Computed values

Cd1 Ir2 Nd1 [Pmma] by DFT (r2SCAN) => heat of formation -0.4 eV atom⁻¹
Ag1 Cu6 Ni2 Sn3 [Imm2] by DFT-PBEsol => heat of formation 0.0 eV atom⁻¹
Pd10Au2In3Bi [Pmmm] by DFT (r2SCAN) => heat of formation -0.4 eV atom⁻¹
Cs2TlCl5 [I4mm] by DFT-PBEsol => heat of formation -1.5 eV atom⁻¹
Se2 Si1 [P-3m1] by RPA@r2SCAN (remark: doubtful: it includes the strain energy of another functional's geometry) => heat of formation -0.4 eV atom⁻¹ [lab value: Se2 Si1 (Ibam): formation enthalpy -180 kJ/mol (298 K, thermochemical tables)]
Cu1 In3 O1 [P4/mbm] by hybrid DFT (HSE06) (remark: doubtful: it includes the strain energy of another functional's geometry) => heat of formation -0.1 eV atom⁻¹
Ti8Ni3Ag [P4/mmm] by PET-OMat-S (machine-learned potential) => heat of formation -0.2 eV atom⁻¹
Hg4BeSe2Te3 [R3m] by DFT (r2SCAN) => heat of formation -0.2 eV atom⁻¹
MnFeGa [Pnma] by hybrid DFT (HSE06) (remark: doubtful) => heat of formation -0.1 eV atom⁻¹
Ag2Cu3 [I4/mmm] by DFT (r2SCAN) => heat of formation 0.1 eV atom⁻¹
S8 Sn1 V1 W2 [Imm2] by rev-vdW-DF2 => heat of formation -0.7 eV atom⁻¹
Hf2Ru [I4/mmm] by PET-OMAD-S (machine-learned potential) => heat of formation -0.5 eV atom⁻¹
BaBPO5 [P3221] by DFT-PBEsol => heat of formation -2.7 eV atom⁻¹
Ge1 Mn2 O6 Zn1 [R3] by DFT-PBEsol => heat of formation -1.7 eV atom⁻¹
NaAgS [Cmme] by DFT (r2SCAN) (remark: doubtful: it includes the strain energy of another functional's geometry) => heat of formation -0.7 eV atom⁻¹
MgCu2-type NpNi2 by PET-OMat-S (machine-learned potential) => heat of formation -0.1 eV atom⁻¹
C6H8Cl2N2Pd [P2/c] by rVV10 => heat of formation -0.3 eV atom⁻¹
ordered LuInSe0.5S2.5 [Cm] by PET-OMat-S+D3(BJ) (machine-learned potential) => heat of formation -1.3 eV atom⁻¹
K3SF [Pm-3m] by WC => heat of formation -1.7 eV atom⁻¹
TlPbBr3 [R-3c] by DFT-PBEsol => heat of formation -0.9 eV atom⁻¹
Co1 Ga2 Ir1 [P4/mmm] by WC => heat of formation -0.4 eV atom⁻¹
Gd2 In1 Zn2 [P4/mbm] by hybrid DFT (HSE06) => heat of formation -0.4 eV atom⁻¹
Cd1 Fe3 N4 [Pc] by vdW-DF-cx (remark: doubtful: it includes the strain energy of another functional's geometry) => heat of formation -0.1 eV atom⁻¹
ordered In0.5Ga0.5P [R3m], R3m atomic arrangement with 12% mixed pairs by DFT (r2SCAN) => heat of formation -0.4 eV atom⁻¹
Br1 Fe1 N3 O3 [P6_3mc] by r2SCAN+D3(BJ) => heat of formation -0.3 eV atom⁻¹
ordered Si3.5Ge0.5C3 [R3m] by rev-vdW-DF2 => heat of formation -0.1 eV atom⁻¹
ordered Y2Si0.5Ge0.5Se [Cmmm] by DFT-PBEsol => heat of formation -1.4 eV atom⁻¹
In2Cu3 [R-3m] by rVV10 (remark: doubtful: it relaxed to a cell whose proportions differ from the given one's by over 8%) => heat of formation 0.2 eV atom⁻¹
AuAlS2 [P42/m] by DFT (r2SCAN) => heat of formation -0.8 eV atom⁻¹
Sr4CoNi3Ga8 [Cm] by SevenNet-l3i5 (machine-learned potential) => heat of formation -0.4 eV atom⁻¹
B1 Br1 O3 Pb2 [P321] by hybrid DFT (HSE06) => heat of formation -1.7 eV atom⁻¹
LaTiNi2Ge2 [P-3m1] by DFT-PBEsol => heat of formation -0.8 eV atom⁻¹